Simulation summary

We ran DFT-PBEsol on cubic EuB₆ [Pm3̄m] and found that its V/N is 10.0 Å^3/atom. Experiment gives EuB6 (Pm-3m) a volume of 10.51 Å³/atom (diffraction). When a (001)-oriented surface of pyrite-type PtBi₂ [Pa3̄] (6.7 Å thick layer) is calculated with DFT-r2SCAN, the computed E_gap is 0.00 eV. Experiment gives bulk PtBi2 (Pa-3) a band gap of 0 eV (a metal, no gap). When orthorhombic GeC₂O₆ [C222] is calculated with DFT-r2SCAN, the computed E_gap is 4.99 eV. When a (100)-oriented surface of tetragonal Cs₂PdI₆ [I4/mmm] (8.9 Å thick layer) is calculated with DFT-r2SCAN, the ionization potential (IP) is 6.12 eV. We ran Stillinger-Weber (force field) on Hg8SeS3Te4 [P3m1] and found that its C44 is 15.76 GPa, its highest Γ-point phonon frequency of the simulation cell is 324.9 cm^-1 and its formation energy referenced to the P3m1 phases of Hg₂SeTe and Hg₂STe is 0.017 meV/atom. When tetragonal CaMgF₄ [P4/mmm] is calculated with DFT-PBEsol (remark: doubtful: the cell and its end members may not have kept one structure), the formation energy referenced to the Fm3̄m phases of CaF₂ and MgF₂ is 40.26 meV/atom. When cubic Cs₂MgZnF₆ [Fm3̄m] is calculated with DFT-PBEsol, the average high-frequency dielectric constant is 2.640, the orientationally averaged refractive index in the long-wavelength limit is 1.625 and the birefringence Δn (ne − no) is 0.000. We ran PW91 on cubic TaNb₃C₄ [Pm3̄m] (remark: doubtful: the k-mesh, or the interpolation on it, may be too coarse) and found that its DOS near EF (about ±0.4 eV) is 0.352 states/eV per atom. We ran DFT-PBE on a (111) surface slab of In (around 8 Å in thickness) and found that its a-axis lattice constant is 5.391 Å, its average nearest-neighbor distance is 3.168 Å and its thickness between the outermost atoms is 6.341 Å. When Cl on the O site (next to 2 Ta and 1 W) in orthorhombic TaWO₄ [Cmmm] (1 of 16 replaced) is calculated with DFT-r2SCAN, the a-axis lattice constant is 7.215 Å, the lattice parameter b is 7.007 Å, the unit-cell parameter c is 2.827 Å, the doped-site bond distance d_avg, averaged over the 3 nearest neighbours is 2.358 Å and the relative change in volume per atom is 4.064 %. When a (110)-oriented surface of cubic AuAgZn₂ [Fm3̄m] (8.8 Å thick layer) is calculated with DFT-PBEsol, the average nearest-neighbor distance is 2.661 Å, the z_max − z_min of the slab's atomic positions is 6.905 Å and the min. internuclear distance is 2.621 Å. When a (001)-oriented surface of tetragonal BaMoS₄ [I4₁/a] (16.2 Å thick layer) is calculated with PET-OMat-S (machine-learned potential), the surface energy σ is 0.12 J m-2. We ran DFT-PBE on a (001)-oriented surface of monoclinic Ta₃Ge₅Si [C2] (13.5 Å thick layer) and found that its surface energy σ is 1.68 J m-2. When NiCu2 [Fm-3m] is calculated with DFT-PBE, the a-axis lattice constant is 5.500 Å, the ρ is 7.418 g/cm3, the average nearest-neighbor distance is 2.381 Å and the min. internuclear distance is 2.381 Å. When a (112̄0)-oriented surface of CuPt-ordered Ga₂PAs [R3m] (5.9 Å thick layer) is calculated with HSEsol, the computed direct gap Eg,dir is 1.100 eV. Measurements on GaP0.5As0.5 (alloy, F-43m) find a smallest direct gap of 2.04 eV (polycrystal, 1e+17 carriers per cm³, 300 K, electroreflectance). When a neutral Se-on-S antisite in rhombohedral Zn₂SSe [R3m] (relative to the pure elements, supercell of 28 atoms) is calculated with DFT-r2SCAN, the E_f is 0.25 eV.